Simulation summary

When triclinic C<sub>4</sub>H<sub>5</sub>NO<sub>4</sub>S (P-1) (+1.5% (001) biaxial strain) is calculated with HSE06+D3, the atomic volume is 10.2 Å³ per atom. In the lab, unstrained C4H5NO4S (P-1) shows a volume of 10.29 Å³/atom (150 K, diffraction).